DFT results

O8TiV2Zr (C222, No. 21), [100] axis strained uniaxially by -1% | r2SCAN meta-GGA | density of states within about 0.4 eV of the Fermi level 0.401 states/eV per atom | spin polarisation near the Fermi level 99.49 % | largest spin moment on one atom 1.045 μB
GdIn8Mn4 (I4/mmm, No. 139) | PBE+U | largest spin moment on one atom 7.020 μB
ZrSiC2 (R3m), on the lattice of TiSiC2 | DFT (PBEsol) (remark: without LO-TO splitting) | top optical phonon 908 cm⁻¹
Ga2Al5P2As5 (R3m) | PET-MAD-S 1.6 (machine-learned potential) | volume 22.2 Å³ per atom
CGe7 (P-43m, No. 215) | DFT (PBE) | volume 20.5 Å³ per atom
O6Pb2SSe (Pm, No. 6), under biaxial strain of -2% in the (010) plane | SevenNet-0 (machine-learned potential) | energy relative to the unstrained cell 3.297 meV/atom | mean in-plane stress, positive in tension -1.685 GPa
CHf2N2Nb (Immm, No. 71) | PET-MAD-S 1.6 (machine-learned potential) | lowest optical phonon at the zone centre (negative if imaginary) 123.6 cm⁻¹
L10 PtCo (P4/mmm) | DFT (PBEsol) (remark: not the ground state) | volume 12.8 Å³ per atom [expt.: volume = 13.34 Å³/atom (diffraction)]
CrMoN4W2 (P-3m1, No. 164), uniaxial [0001] strain of -3%, laterally clamped | AM05 (remark: doubtful) | calculated band gap 0.00 eV
Mg4O7Zn3 (C2/m, No. 12), C2/m ordered phase, 52% dissimilar pairs | DFT (PBEsol) | volume 9.5 Å³ per atom
β-F2Pb, under biaxial strain of -1.5% in the (111) plane | LAK | volume 17.5 Å³ per atom [expt.: unstrained F2Pb (Fm-3m): volume = 17.46 Å³/atom (diffraction)]
SeTeTi (P-6m2, No. 187) | optB88-vdW | calculated band gap 0.00 eV
MoO9W2 (Cmmm, No. 65), under biaxial strain of +1.5% in the (001) plane | DFT (PBE) (remark: doubtful) | energy relative to the unstrained cell 8.642 meV/atom
AlNi2W (Fm-3m, No. 225), cell parameters taken from WRu2Al | DFT (PBEsol) | net moment 0.00 μB per atom
Ga2Zr3 (P4/mbm, No. 127), under biaxial strain of +0.75% in the (001) plane | DFT (PBEsol) | density of states within about 0.2 eV of the Fermi level 1.065 states/eV per atom | mean in-plane stress, positive in tension 0.833 GPa
AlN (F-43m) | DFT (PBE) | static permittivity 8.6 [expt.: AlN (F-43m): static permittivity = 8.07 (film, from the ellipsometric dielectric function)]